1. GaAlN2 (Cm): AM05 electron band mass 0.25 m₀
2. α-AgGaO2 (R-3m), +2.25% biaxial strain in the (0001) plane: SevenNet-l3i5 (machine-learned potential) atomic volume 13.0 A^3/atom [measured: unstrained AgGaO2 (Pna21): volume = 13.59 Å³/atom (293 K, diffraction)]